DFT results

* W2CuNiAl8 (P4/mmm): EAM (force field) (remark: doubtful: it relaxed to a cell whose proportions differ from the given one's by over 8%) cell volume per atom 20.6 Å³ per atom
* tetragonal YBaCuFeO5 (#99), ε_biax = -2.4% in the (001) plane: DFT-PBEsol cell volume per atom 12.3 Å³ per atom
* α-quartz SiO2 (#154), ε_biax = -2% in the (0001) plane: BKS (force field) cell volume per atom 12.3 Å³ per atom; vs measured: unstrained SiO2 (P3121): volume = 12.62 Å³/atom (diffraction)
* orthorhombic ordered AlP0.5As0.5 (#31), ε_biax = -0.8% in the (001) plane: PET-OMAD-S (machine-learned potential) cell volume per atom 21.4 Å³ per atom
* cubic GaTe (#216): rev-vdW-DF2 cell volume per atom 35.5 Å³ per atom; vs measured: GaTe (C2/m): volume = 29.94 Å³/atom (diffraction)
* orthorhombic NbV (#65), ε_biax = +2.4% in the (010) plane: LAK cell volume per atom 16.8 Å³ per atom
* HfGeW2O10 (Pmm2), -3% biaxial strain in the (001) plane: DFT-PBEsol cell volume per atom 12.0 Å³ per atom
* α-CoSO4, AFM, alternating (001) planes: DFT-r2SCAN cell volume per atom 11.0 Å³ per atom; vs measured: CoSO4 (Pnma): volume = 11.45 Å³/atom (diffraction)
* WSSe (P-3m1): DFT (LDA) cell volume per atom 18.2 Å³ per atom
* SnGeO4 (P-421m): DFT-PBE cell volume per atom 11.2 Å³ per atom
* tetragonal Ba2InVO6 (#123): DFT-PBE cell volume per atom 14.1 Å³ per atom
* cubic PbTiO3 (#221): DFT-PBE cell volume per atom 12.5 Å³ per atom; vs measured: PbTiO3 (P4mm): volume = 12.63 Å³/atom (diffraction)
* rhombohedral PdAu (#166), ε_biax = -0.5% in the (0001) plane: EAM (force field) cell volume per atom 15.8 Å³ per atom
* trigonal Ti3Mo3Al2C4 (#156): SevenNet-l3i5 (machine-learned potential) cell volume per atom 12.6 Å³ per atom
* hexagonal InGa2P3 (#186): GFN1-xTB (tight binding) cell volume per atom 23.5 Å³ per atom
* Ta3NbC4 (Pm-3m), +2.4% biaxial strain in the (001) plane: DFT-PBE cell volume per atom 11.6 Å³ per atom
* monoclinic Ge2SiC (#8), under uniaxial strain of +3% in the [001] direction: GFN1-xTB (tight binding) cell volume per atom 17.5 Å³ per atom
* Al6PAs5 (Pm), -1.5% biaxial strain in the (001) plane: DFT-r2SCAN cell volume per atom 21.9 Å³ per atom
* trigonal BeCd3S2Se2 (#156), ε_biax = -0.5% in the (11-20) plane: DFT-PBEsol cell volume per atom 23.5 Å³ per atom
* monoclinic InGa5As6 (#8): DFT-PBE cell volume per atom 24.9 Å³ per atom
* monoclinic Na5InS4 (#11), ε_biax = -0.75% in the (010) plane: DFT-PBEsol cell volume per atom 22.7 Å³ per atom
* In2Ga3P5 (R3m), -0.75% biaxial strain in the (0001) plane: GFN1-xTB (tight binding) cell volume per atom 23.5 Å³ per atom
* GeSb2S4 (I-4m2): rev-vdW-DF2 cell volume per atom 23.1 Å³ per atom
* fcc Na: EAM (force field) cell volume per atom 43.2 Å³ per atom; vs measured: Na (Im-3m): volume = 37.71 Å³/atom (5 K, diffraction)
* orthorhombic SnGe2SiO8 (#47), under uniaxial strain of -2% in the [010] direction: rigid-ion Morse (force field) cell volume per atom 9.7 Å³ per atom
* cubic CdAg (#221): SevenNet-l3i5 (machine-learned potential) cell volume per atom 19.6 Å³ per atom; vs measured: volume = 18.46 Å³/atom (diffraction)
* trigonal BaAlGeH (#156), under uniaxial strain of -0.75% in the [0001] direction: CHGNet 0.3.0 (machine-learned potential) cell volume per atom 21.9 Å³ per atom; vs measured: unstrained BaAlGeH (P3m1): volume = 21.32 Å³/atom (300 K, diffraction)
* rhombohedral InGaAl2O6 (#146), under uniaxial strain of +1% in the [0001] direction: DFT-PBEsol cell volume per atom 9.8 Å³ per atom
* monoclinic AuAlSSe (#9): DFT-PBEsol cell volume per atom 22.0 Å³ per atom
* tetragonal Pd3As (#82): PET-MAD-S 1.6 (machine-learned potential) cell volume per atom 15.3 Å³ per atom
* monoclinic SrC2N2S2 (#15), under uniaxial strain of -1.6% in the [010] direction: DFT-PBE cell volume per atom 19.9 Å³ per atom; vs measured: unstrained SrC2N2S2 (C2/c): volume = 19.12 Å³/atom (diffraction)
* monoclinic Ru2Co4NiPt (#10): DFT-PBE cell volume per atom 12.4 Å³ per atom